NbGaBa2O6 (space group Fm-3m, #225) | vdW-DF-C09 | formation energy: -3.13 eV per atom
chalcopyrite MgSiP2, under uniaxial strain of +0.5% in the [100] direction | DFT (PBEsol) | onset of strong absorption (10 per μm): 2.638 eV | reflectance at 589 nm: 32.81 % | refractive index at 589 nm: 3.681 | extinction coefficient at 589 nm: 0.045 | refractive index at 193 nm: 1.459 | extinction coefficient at 193 nm: 2.604
CmO2 (space group Fm-3m), -0.5% biaxial strain in the (111) plane | r2SCAN meta-GGA | net magnetic moment: 2.00 μB per atom
YCd2SrTe4 (space group P2/m, #10) | AM05 (remark: doubtful: it includes the strain energy of another functional's geometry) | formation energy: -0.83 eV per atom
PbPd7P2 (space group I4/mmm, #139) | r2SCAN+SOC (remark: doubtful) | density of states within about 0.2 eV of the Fermi level: 0.403 states/eV per atom
TlInF6 (space group R-3, #148), using the InRhF6 cell parameters | HSE06+BSE | binding energy of the lowest direct exciton: 1.024 eV | refractive index at 589 nm with excitons: 1.683
ordered SnSe0.5Te0.5 (space group Cm, #8), under uniaxial strain of -1% in the [100] direction | B3LYP | theoretical smallest direct gap: 1.663 eV
Sn3CdS4 (space group R-3m, #166) | PET-OMAD-S (machine-learned potential) | formation energy: -0.48 eV per atom
Na2O (space group I41/amd, #141) | N12 (remark: doubtful: it includes the strain energy of another functional's geometry) | formation energy: -0.89 eV per atom [measured: Na2O (γ, Fm-3m): formation enthalpy -417.98 kJ/mol (298.15 K)]
CaOsFeP2 (space group I-4m2) | HSE06 hybrid DFT | density of states within about 0.2 eV of the Fermi level: 0.245 states/eV per atom
WS2, nanosheet, biaxial in-plane strain ε = -0.5% | Stillinger-Weber (force field) | lowest optical phonon at the zone centre (negative if imaginary): 277.1 cm⁻¹
hexagonal NiSe | r2SCAN meta-GGA | volume: 15.2 Å³ per atom [measured: volume 15.55 Å³/atom (diffraction)]
C7H8Cl2O4 (space group C2), at 2 GPa | r2SCAN+D3(BJ) | volume: 9.9 Å³ per atom [measured: C7H8Cl2O4 (C2) at ambient pressure: volume 11.42 Å³/atom (100 K, diffraction)]
CdLiCsSe2 (space group Cm, #8) | HSE06 hybrid DFT | volume: 29.3 Å³ per atom
21H-SiC, (0001) biaxial strain, ε = -2% | DD-r2SCANH | theoretical band gap: 2.77 eV [measured: unstrained SiC (4H, P63mc): band gap 3.23 eV (approximate)]
C12H8N2O4 (space group P-1, #2) | r2SCAN+D3(BJ) | bulk modulus: 28 GPa
Sn4GeTe5 (space group R-3m) | PET-OMat-S (machine-learned potential) | bulk modulus: 40 GPa [measured: Sn0.8Ge0.2Te (alloy, Fm-3m): bulk modulus 36.89 GPa (diamond-anvil synchrotron X-ray diffraction at room temperature)]
Cu3AgCo (space group R3m, #160) | BEEF-vdW | volume: 13.4 Å³ per atom
SnAg2MgS4 (space group P-42m, #111) | DFT (PBEsol) | theoretical band gap: 0.42 eV
CuCo2Zr3 (space group Cmmm, #65) | r2SCAN meta-GGA | volume: 16.3 Å³ per atom
SnCdBeO4 (space group I-4, #82) | TM | formation energy: -1.75 eV per atom
Mg5ZnSe3Te3 (space group P3m1) | r2SCAN meta-GGA | volume: 29.0 Å³ per atom
AlErB2O6 (space group R-3, #148) | DFT (PBEsol) | shear modulus (Hill average): 83.03 GPa | Young's modulus (Hill average): 215.3 GPa | elastic constant C11: 365.4 GPa | elastic constant C12: 128.9 GPa | elastic constant C13: 108.4 GPa | elastic constant C33: 218.6 GPa
ordered YTa0.5Nb0.5O4 (space group P2, #3), using the In2TaNbO8 cell parameters | HSE06 hybrid DFT | theoretical smallest direct gap: 5.433 eV | median energy of the optical transitions: 10.25 eV
normal spinel TiMg2O4 (space group Fd-3m, #227) | DFT-LDA | volume: 10.2 Å³ per atom
MoV2TaO6 (space group R3, #146), (0001) biaxial strain, ε = -0.8% | DFT (PBEsol) | density of states within about 0.2 eV of the Fermi level: 0.350 states/eV per atom | spin polarisation near the Fermi level: 58.52 % | largest spin moment on one atom: 1.319 μB | energy relative to the unstrained cell: 1.162 meV/atom | mean in-plane stress, positive in tension: -2.348 GPa
Cr6Ti7 (space group R-3m, #166) | RPA@r2SCAN | formation energy: 0.03 eV per atom
LiFeHfZrO6 (space group R3) | HSE06 hybrid DFT | volume: 11.4 Å³ per atom
LaPS (space group Pnma) | PET-MAD-S 1.6 (machine-learned potential) | volume: 23.7 Å³ per atom
Sn2AuNi3Sb (space group Cm, #8) | DFT (PBEsol) (remark: without LO-TO splitting) | highest zone-center phonon frequency: 239 cm⁻¹
WNb3Ta4 (space group P4/mmm, #123), under uniaxial strain of +1.6% in the [100] direction | r2SCAN meta-GGA | density of states within about 0.2 eV of the Fermi level: 1.227 states/eV per atom | energy relative to the unstrained cell: 2.062 meV/atom | uniaxial stress, positive in tension: 2.531 GPa
ordered Cs2Se0.25S0.25Te0.5 (space group P2/m, #10), using the Rb8SeSTe2 cell parameters | r2SCAN meta-GGA (remark: doubtful) | hole mass (harmonic mean over directions): 1.827 m_e